formula	space group	system	functional	result	measured
MnCaF<sub>5</sub>	C2/c, no. 15	-	r2SCAN+U	largest atomic moment 3.25 μB; magnetisation 0.00 T; lead of parallel spins over the best other order -20 meV per magnetic atom	-
LiEuCdIn	F-43m	-	r2SCAN meta-GGA	shear modulus 23.6 GPa; Young's modulus 59 GPa	-
RhMnAs	Pnma, no. 62	transition: Curie	PBE force theorem, Monte Carlo	Curie temperature by the force theorem 568 K	RhMnAs (P-62m): Curie temperature 200 K (ferromagnetic only above 158 K, first-order transition to antiferromagnet below)
PbGa<sub>5</sub>Ba<sub>5</sub>	P-6m2, no. 187	-	r2SCAN meta-GGA	density 5.98 g/cm³; energy above competing phases 9 meV/atom; cohesive energy 3.07 eV/atom; states at Fermi level 0.35 per eV per atom	-
CdCl2-type NiCl<sub>2</sub>	-	-	HSE06 hybrid DFT	calculated band gap 4.23 eV	band gap 4.7 eV
CaF2	Pnma	-	DFT (PBE)	volume 12.9 Å³/atom	CaF2 (Fm-3m): volume 13.59 Å³/atom (298 K, diffraction)
Zr<sub>2</sub>NBr<sub>2</sub>	R-3m, no. 166	-	r2SCAN+rVV10	density 6.02 g/cm³; cohesive energy 5.64 eV/atom; states at Fermi level 0.26 per eV per atom	-
VCrO<sub>3</sub>F	Amm2, no. 38	transition: Curie	PBE+U fit to orders, Monte Carlo	Curie temperature by the fit to orders 186 K	-
GaZnEuO<sub>4</sub>	R3m, no. 160	-	DFT (PBEsol)	energy to lift an f electron into the empty bands, in the Hubbard-I limit 8.1 eV	-
NbLuBa<sub>2</sub>O<sub>6</sub>	C2/m, no. 12	-	r2SCAN meta-GGA	density 7.19 g/cm³; energy above competing phases -85 meV/atom; cohesive energy 6.60 eV/atom	-
Li<sub>3</sub>SbS<sub>4</sub>	I-42m, no. 121	-	r2SCAN meta-GGA	density 2.58 g/cm³; energy above competing phases -25 meV/atom; cohesive energy 3.38 eV/atom	-
H6P3O5Cl3	P1	-	r2SCAN+D3	energy of formation -1.11 eV/atom	-